* Ta2Co3Al (P4/mmm, no. 123): DFT-r2SCAN volume 13.0 Å3/atom
* Li14MnCuO9 (P3), +3% biaxial strain in the (0001) plane, other dimensions held: DFT-r2SCAN (remark: doubtful: the run may have ended in a false, metastable or unconverged electronic or spin state) density of states within about 0.4 eV of the Fermi energy 0.305 states/eV per atom, spin polarization P close to the Fermi level -4.76 %, maximum site-projected spin moment 3.760 μ_B, strain energy E_s 11.43 meV atom⁻¹, average in-plane stress (tensile positive) 5.434 GPa
* ThCr2Si2-type BaRh2As2 (I4/mmm, no. 139): DFT-PBEsol density of states within about 0.2 eV of the Fermi energy 0.640 states/eV per atom
* Ag5Cu4 (I4/mmm, no. 139): DFT-PBEsol volume 14.3 Å3/atom
* BaVS3 (Pm-3m, no. 221): DFT (LDA) (remark: doubtful) maximum site-projected spin moment 0.305 μ_B
* WIr3Co2 (C2/m, no. 12), [001] axis strained uniaxially by -1.5%: DFT-PBEsol volume 13.1 Å3/atom
* TaSi3C4 (Amm2, no. 38): MACE-MPA-0 (machine-learned potential) wavenumber of the lowest-lying optical phonon at the Brillouin zone centre (negative if imaginary) 134.9 cm^-1
* Ba3Ge4 (Immm): DFT-r2SCAN unit-cell parameter a 4.290 Å, lattice parameter b 5.076 Å, c 19.66 Å, mass density 5.451 g/cm³, average nearest-neighbour interatomic distance 2.955 Å, shortest Ge nearest-neighbour distance 2.574 Å
* Na2CN2 (C2/m), -1% biaxial strain in the (001) plane: DFT-HSE06 volume 13.0 Å3/atom
* Zr2CrHf2Mn (Cmcm, no. 63), using the Zr2CrTi2Mn cell parameters: HISS (remark: doubtful: it relaxed to a cell whose proportions differ from the given one's by over 8%) density of states within about 0.4 eV of the Fermi energy 0.514 states/eV per atom
* Hf3Ta3Si4 (Amm2, no. 38), using the Ti3Ta3Si4 cell parameters: MS1 density of states within about 0.2 eV of the Fermi energy 0.281 states/eV per atom
* AgCuCd4 (C2/m, no. 12): PET-OMat-S (machine-learned potential) (remark: without LO-TO splitting) highest phonon wavenumber at q = 0 (without LO–TO splitting) 155 cm^-1
* CdZnS2 (Amm2, no. 38): DFT-HSE06 onset of the high-absorption region (α ≥ 10/μm) 3.357 eV, power reflection coefficient at 589 nm 21.74 %, index of refraction n for 589 nm light 2.746, k at 589 nm 0.055, index of refraction n for 193 nm light 2.094, k at 193 nm 1.937
* WTa2S2Se2Te2 (P3m1): r2SCAN+rVV10 density of states within about 0.4 eV of the Fermi energy 0.558 states/eV per atom
* Mg2MnBr6 (R-3, no. 148): GW (G0W0@HSE06) calculated E_g 6.13 eV
* TiAg2Al (P4/mmm, no. 123): DFT-r2SCAN volume 16.6 Å3/atom
* La2PtAs2 (P6_3/mmc, no. 194), +3% equibiaxial strain in (0001): N12 density of states within about 0.2 eV of the Fermi energy 0.083 states/eV per atom, strain energy E_s 22.91 meV atom⁻¹, average in-plane stress (tensile positive) 4.970 GPa
* Cu2HgGeS2Te2 (C2, no. 5): DFT-r2SCAN mass density 6.221 g/cm³, average nearest-neighbour interatomic distance 2.406 Å, unit-cell parameter a 12.53 Å, lattice parameter b 5.843 Å, c 5.847 Å, β (conventional cell) 116.1 deg
* CsNa2As (R-3m, no. 166): PBEsol+D3 volume 32.0 Å3/atom
* B2PAs (P3m1, no. 156), +1.2% equibiaxial strain in (0001): DFT-PBEsol static ε_r 9.6
* Nb4Cu3Rh (Pmmm, no. 47): DFT-r2SCAN formation energy from the elements -0.07 eV/atom
* CO2 (Pnma), at 4 GPa: TPSSh calculated smallest direct gap 8.286 eV
* LaY3Ag2 (P4/mmm, no. 123), uniaxial strain ∥ [110]: +3.6%, transverse dimensions constant: r2SCAN+SOC calculated E_g 0.00 eV
* SnSe (I4/mmm, no. 139), using the PbSe cell parameters: DFT (LDA) onset of the high-absorption region (α ≥ 10/μm) 0.967 eV, power reflection coefficient at 589 nm 57.97 %, index of refraction n for 589 nm light 4.447, k at 589 nm 3.557, index of refraction n for 193 nm light 1.407, k at 193 nm 1.347 [experimental value: unstrained SnSe (Pnma): refractive index 3.8 (at 589 nm)]
* YAu4Ag2 (I4/mmm): DFT-r2SCAN density of states within about 0.2 eV of the Fermi energy 0.471 states/eV per atom
* NbMoCo4 (F-43m, no. 216): MACE-MPA-0 (machine-learned potential) isotropic aggregate V_P 5.655 km/s, transverse elastic wave velocity in the polycrystal 2.686 km/s, Debye temperature (elastic) 388.7 K
* CsTlMg2Sb2 (P-3m1): DFT-r2SCAN m_e* 0.14 mₑ
* AgH2PO4 (Fdd2, no. 43): DFT-PBEsol volume 10.2 Å3/atom
* Tl8Al (I4/mmm, no. 139), using the In8Al cell parameters: DFT-PBEsol calculated E_g 0.00 eV
* La2CuO4 (Cmce, no. 64): DFT-PBEsol volume 13.3 Å3/atom [experimental value: volume 13.58 Å³/atom (diffraction)]
* PdNi2Ge4 (R-3m, no. 166): DFT-PBEsol calculated E_g 0.00 eV
* Ca3CuN2O (P4/mmm, no. 123), uniaxial strain ∥ [001]: +3%, transverse dimensions constant: DFT-r2SCAN density of states within about 0.2 eV of the Fermi energy 0.551 states/eV per atom, strain energy E_s 9.152 meV atom⁻¹, uniaxial tensile stress (negative in compression) 6.190 GPa